DFT results

According to r2SCAN+rVV10, Nb6AmKCl18 (space group R3, rhombohedral) has a volume per atom of 24.4 Å³/atom.
According to r2SCAN+rVV10, Si2H2S3 (space group P-421c, tetragonal) has a volume per atom of 18.3 Å³/atom.
At the r2SCAN+rVV10 level, MnC6O2N6H8 (space group C2/m, monoclinic) shows a volume per atom of 10.9 Å³/atom.
According to r²SCAN, AuPt2Ir (space group R-3m, rhombohedral) has a volume per atom of 15.5 Å³/atom.
At the r²SCAN level, ordered CaMg0.75Zn0.25 (space group P4/mmm, tetragonal) shows a volume per atom of 29.5 Å³/atom.
At the r²SCAN level, Ga3IrSc2 (space group P63/mmc, hexagonal) shows a volume per atom of 16.6 Å³/atom.
At the r2SCAN+rVV10 level, C7H13BCl3NTi (space group P21, monoclinic) shows a volume per atom of 11.2 Å³/atom.
According to r²SCAN, CoTi3Se6 (space group R-3) has a volume per atom of 19.9 Å³/atom.
According to r²SCAN, Nb2CuLiO6 (space group R3, rhombohedral) has a volume per atom of 10.8 Å³/atom.
According to r2SCAN+rVV10, HfCdCl6 (space group P-31c, trigonal) has a volume per atom of 26.5 Å³/atom.
At the r2SCAN+rVV10 level, Re2OCl8 (space group C2/m) shows a volume per atom of 25.1 Å³/atom.
According to r²SCAN, IrZr4Si (space group P4/mcc, tetragonal) has a volume per atom of 19.9 Å³/atom.
According to r2SCAN+U, Ti4Ba3O9 (space group C2, monoclinic) has a volume per atom of 13.5 Å³/atom.
According to r²SCAN, Mg2Sb (space group I4/mmm, tetragonal) has a volume per atom of 23.4 Å³/atom.
At the r²SCAN level, NbCa5N5 (space group Cm, monoclinic) shows a volume per atom of 16.3 Å³/atom.
According to r²SCAN, L12 In3Sc has a volume per atom of 22.6 Å³/atom. Measurements on it find a volume of 22.18 Å³/atom (diffraction).